WC gives Ga3N2As (space group P3m1) a calculated band gap of 0.00 eV.

DFT-PBEsol gives CoCuAl2 (space group P4/mmm) a volume of 12.0 Å³/atom.

DFT-PBEsol predicts that BaSrW2O6 (space group P4/mmm) has a ΔHf of -2.47 eV atom⁻¹.

DFT-PBE gives HfZrTiN3 (space group P-6m2) (-1% biaxial strain in the (0001) plane) a length of lattice vector a of 3.073 angstrom, a lattice parameter c of 16.14 angstrom, a mass density of 9.047 g/cm³, a nearest-neighbor distance averaged over all atoms of 2.212 angstrom, a shortest center-to-vertex distance in the Ti coordination polyhedron of 2.178 angstrom and a d_max from Ti to its first coordination shell of 2.185 angstrom.

GFN1-xTB (tight binding) predicts that titanium nitride (TiN) (at p = 9 GPa) has a volume of 8.9 Å³/atom. As measured, TiN (Fm-3m) at ambient pressure has a volume of 9.51 Å³/atom (diffraction).

DFT-r2SCAN gives cobalt (Co) (space group I4/mmm) an average DOS within approximately ±0.2 eV of the Fermi level of 0.945 states/eV per atom, a mean Fermi velocity ⟨vF⟩ of 4.635 10⁵ m/s, a DOS spin polarization near EF of -74.04 % and a maximum local spin moment of 1.929 μ_B. Experimentally, Co (phase not stated) has an ordered moment of 1.71 μB (for Co, spin moment, 3d plus 4s, neutron diffraction).

rVV10 gives ZrSnS3Se (space group P3m1) a polycrystalline shear modulus in the Voigt-Reuss-Hill approximation of 19.89 GPa, a Young's modulus E in the Hill approximation of 50.45 GPa, a stiffness matrix element C11 of 114.7 GPa, a stiffness matrix element C12 of 29.54 GPa and a stiffness matrix element C13 of 12.80 GPa.

DFT-PBE gives Zn8S7Se (space group P3m1) (+1.5% biaxial strain in the (0001) plane) a volume of 21.0 Å³/atom.

SevenNet-0 (machine-learned potential) gives LaGdCu2O4 (space group C2/m) a softest optical mode frequency at q = 0 (negative if unstable) of 70.01 cm-1.

MACE-MPA-0 (machine-learned potential) predicts that a 2D sheet of Sn2VSe6 (biaxial strain ε∥ = +0.75%) has an elastic strain energy of 0.880 meV per atom and a mean in-plane 2D stress (positive = tensile) of 0.441 N/m.

DFT-PBEsol gives YLuRu6C4 (space group P6/mmm) (+2.25% biaxial strain in the (0001) plane, other dimensions held) an average DOS within approximately ±0.4 eV of the Fermi level of 0.481 states/eV per atom, an elastic strain energy of 21.73 meV per atom and an average of the two in-plane principal stresses (tension taken as positive) of 12.71 GPa.

GFN1-xTB (tight binding) predicts that 3C-silicon carbide (space group F-43m) (-0.75% axial strain in the [110] direction) has a volume of 11.2 Å³/atom. When unstrained SiC (F-43m) is measured, the volume is 10.35 Å³/atom (diffraction).

DFT-HSE06 gives Eu3CeO4 (space group Amm2) (at p = 15 GPa) a maximum local spin moment of 6.531 μ_B.

PET-MAD-S 1.6 (machine-learned potential) predicts that NaAlSSe (space group R3m) (lattice fixed to that of AgAlSSe) (remark: without LO-TO splitting) has a maximum zone-center phonon frequency (no LO-TO splitting) of 620 cm-1.

DFT-PBEsol gives InGa2As3 (space group Imm2) (remark: doubtful: the gap is so narrow that the bands may be crossed or inverted) a calculated band gap of 0.03 eV.

DFT-PBE gives BaCaCd4Sb4 (space group P2/m) (uniaxial [010] strain of +4.5%, laterally clamped) (remark: doubtful) an average DOS within approximately ±0.2 eV of the Fermi level of 0.043 states/eV per atom.

PET-OMat-S+D3(BJ) (machine-learned potential) gives LiBiTeO6 (space group Imma) a volume of 15.8 Å³/atom.

HSE06@PBE gives Ga2AlSb3 (space group Imm2) a calculated band gap of 1.14 eV.

HSE06@PBE gives MgZnSe2 (space group P-4m2) (under biaxial strain of -0.5% in the (100) plane) a calculated band gap of 2.65 eV.

LDA+SOC gives Ta4RuS8 (space group P-3m1) (+3% biaxial strain in the (0001) plane, other dimensions held) an average DOS within approximately ±0.4 eV of the Fermi level of 0.484 states/eV per atom.

DFT-r2SCAN predicts that Cu2InAlO4 (space group P-3m1) (on the lattice of Cu2GaAlO4) has a calculated band gap of 1.12 eV.

DFT-PBEsol gives HfZrMo2Si2 (space group Pmc2_1) (under biaxial strain of -1.6% in the (001) plane) an average DOS within approximately ±0.4 eV of the Fermi level of 0.453 states/eV per atom, an elastic strain energy of 9.286 meV per atom and an average of the two in-plane principal stresses (tension taken as positive) of -5.677 GPa.

PBE+D3(BJ) predicts that In2TeSe (space group Cm) (under biaxial strain of -2.4% in the (001) plane) has an elastic strain energy of 8.077 meV per atom and an average of the two in-plane principal stresses (tension taken as positive) of -1.715 GPa.

DFT-PBE predicts that CdZnTe2 (space group R3m) (lattice fixed to that of HgZnTe2) has a calculated band gap of 0.61 eV.

HSEsol gives MgCdSSe (space group Pmm2) a calculated band gap of 2.54 eV.

PET-MAD-S 1.6 (machine-learned potential) gives cubic potassium niobate (uniaxial [111] strain of +2.4%, laterally clamped) an elastic strain energy of 6.142 meV per atom and a uniaxial stress (tension positive) of 6.356 GPa.

EAM (force field) gives Fe2CoPt (space group Pmm2) (under biaxial strain of +0.8% in the (001) plane) (remark: doubtful: it relaxed to a cell whose proportions differ from the given one's by over 8%) a volume of 11.7 Å³/atom.

DFT-r2SCAN gives Ba3SrCrO6 (space group C2/c) a maximum local spin moment of 2.050 μ_B.

PBE+D3(BJ) gives a sheet of Bi2Te3 an IP of 5.36 eV.

DFT-PBEsol predicts that In4TeSe2S (space group Fmm2) (under biaxial strain of -2% in the (001) plane) has an elastic strain energy of 4.670 meV per atom and an average of the two in-plane principal stresses (tension taken as positive) of -1.433 GPa.

DFT-r2SCAN gives magnesium gallate (MgGa2O4) (space group I4/mmm) a volume of 10.5 Å³/atom.

PET-OMAD-S (machine-learned potential) predicts that Sr2N (space group R-3m) (+1% uniaxial strain along [0001], other dimensions held) has an elastic strain energy of 0.164 meV per atom and a uniaxial stress (tension positive) of 0.171 GPa.